DFT results

| compound | symmetry | measured | method | atomic volume [A^3/atom] |
|---|---|---|---|---|
| ZrTi2Pd3Si3 | P3m1 | - | HSE06 | 17.2 |
| ZrMoNiSi3 | No. 38 | - | HSE06 | 14.8 |
| Cu2IrHg | No. 123 | - | HSE03 | 14.5 |
| Rb2PtS2 | No. 71 | volume 26.33 Å³/atom (diffraction) | WC | 25.8 |